Task: estimate the r²SCAN result for CaAgCuSi2 (space group I-4m2) (under 4.5 GPa).
Answer: volume 16.8 Å³ per atom

Q: What does SevenNet-0+D3(BJ) (machine-learned potential) give for In2Ga2Se3Te (space group Cm) (+1% biaxial strain in the (100) plane)?
A: The energy relative to the unstrained cell is 1.385 meV/atom and the mean in-plane stress, positive in tension is 0.765 GPa.

Q: What does rVV10 give for In2Ga2STe3 (space group P3m1) (+1.5% equibiaxial strain in (0001))?
A: The volume is 32.6 Å³ per atom.

Task: estimate the LDA result for CaLaCoGa (space group F-43m) (remark: not the ground state; doubtful).
Answer: volume 21.0 Å³ per atom

Q: What does HSEsol give for Cr4Ni (space group Fmmm)?
A: The calculated band gap is 0.00 eV.

Q: What does r2SCAN+D3(BJ) give for SrB2HfO6 (space group R-3c) (on the lattice of BaB2HfO6)?
A: The mean electronic relative permittivity is 3.079, the long-wavelength refractive index (mean over directions) is 1.755 and the birefringence (extraordinary less ordinary index) is -0.147.

Task: estimate the r²SCAN result for CuBiO4 (space group I-4) (remark: doubtful).
Answer: hole mass (harmonic mean over directions) 3.514 m_e

Task: estimate the HSE06+D3(BJ) result for Zr2PbGeS6Se2 (space group Cm) (+1% (100) biaxial strain, out-of-plane dimension fixed).
Answer: calculated smallest direct gap 1.381 eV

Q: What does vdW-DF-cx give for LaAl2Si2 (space group P-3m1)?
A: The formation energy is -0.44 eV per atom.

Task: estimate the rVV10 result for Ge2S3 (space group C2/m) (remark: doubtful: it relaxed to a cell whose proportions differ from the given one's by over 8%).
Answer: volume 20.2 Å³ per atom

Task: estimate the PET-OMAD-S (machine-learned potential) result for MoZn3 (space group Pmm2).
Answer: shear modulus (Hill average) 48.08 GPa, Young's modulus (Hill average) 129.1 GPa, Poisson's ratio (Hill average) 0.342, longitudinal speed of sound in a polycrystal 4.854 km/s, transverse speed of sound in a polycrystal 2.377 km/s and elastic Debye temperature 327.9 K

Task: estimate the r2SCAN+D4 result for Ga5Al2As4Sb3 (space group R3m) (-1% equibiaxial strain in (10-10)).
Answer: volume 24.8 Å³ per atom

Q: What does rigid-ion Morse (force field) give for Sr6GeO8 (space group Fm-3m)?
A: The bulk modulus is 77 GPa.

Task: estimate the HSE06 result for NaKInGaF6 (space group F-43m) ([001], [110] shear strain component = +3%) (remark: without LO-TO splitting).
Answer: highest zone-center phonon 530 cm⁻¹

In the lab, AlAs (F-43m) shows a volume of 22.67 Å³/atom (diffraction).
Task: estimate the HSE03 result for rock-salt aluminum arsenide.
Answer: volume 18.2 Å³ per atom

Q: What does MGGAC give for KNaCa2I2Br4 (space group Amm2)?
A: The calculated smallest direct gap is 4.803 eV.

Task: estimate the r²SCAN result for Ca2Ag3 (space group Immm).
Answer: density 5.537 g/cm³, mean distance to the nearest neighbour 2.917 Å, lattice constant a 4.389 Å, lattice constant b 6.304 Å, lattice constant c 8.752 Å and mean distance from the Ag site to its first shell of neighbours 3.038 Å

Q: What does GGA-PBEsol give for Ta5In3 (space group Cmmm)?
A: The bulk modulus is 166 GPa.

Task: estimate the GGA-PBEsol result for Nb10CoRh (space group C2/m) (-3% equibiaxial strain in (100)).
Answer: lowest optical phonon at the zone centre (negative if imaginary) 68.62 cm⁻¹

Task: estimate the HSE06 result for ScAuZnAl (space group F-43m).
Answer: bulk modulus 107 GPa

Q: What does SG4 give for SrCuO2 (space group Cmcm) ([010], [001] shear strain component = +3.6%)?
A: The density of states within about 0.2 eV of the Fermi level is 0.172 states/eV per atom, the energy relative to the unstrained cell is 4.144 meV/atom and the shear stress is 2.604 GPa.

Q: What does PBEsol+DMFT give for YCo4Ga (space group F-43m) (uniaxial ε_[001] = -3%, ε⊥ = 0)?
A: The largest lasting moment of a d shell in the paramagnet is 0.604 μB, the largest instantaneous moment of a d shell is 1.534 μB and the mass enhancement of the quasiparticles is 2.042.

Task: estimate the evGW@r2SCAN result for nickel perrhenate (NiRe2O8) (space group P-3m1).
Answer: calculated band gap 6.02 eV

Task: estimate the HSE06 result for MgHgTe2 (space group P-4m2) (-0.5% biaxial strain in the (001) plane).
Answer: calculated band gap 1.37 eV